First-principles data

Within r2SCAN, the (10-12) surface plane of EuIn2 intermetallic (P6_3/mmc) is found to have a surface energy of 0.78 J/m^2. BiSc6S4 (P63/mmc) was studied in r2SCAN+rVV10, where its calculated band gap equals 0.00 eV. Within r2SCAN, the (001) surface of Hf4ZrC4 (C2/m) is found to have a workfunction of 3.38 eV. Within r2SCAN, SrZn4 intermetallic (Cmcm) is found to have an atomic volume of 20.0 A^3/atom. MnP-type IrSi (Pnma) was studied in r2SCAN+rVV10, where its magnetic moment per atom equals 0.00 μB per atom. The (110) surface of YCu9Sn2 (P4/mbm) was studied in r2SCAN, where its non-dissociative CO2 adsorption energy with the r2SCAN functional equals -0.74 eV. Within r2SCAN, Zr2V3Ru intermetallic (P6_3/mmc) is found to have an E_f of -0.27 eV/atom. Within GW (G₀W₀@r2SCAN), ZnMoO4 (P-1) (start: r²SCAN) is found to have a calculated band gap of 6.20 eV. When it is measured, the optical gap is 3.96 eV (roughly, as the cut-off of a 2 mm thickness, at an unstated temperature, by optical transmission, on a single crystal).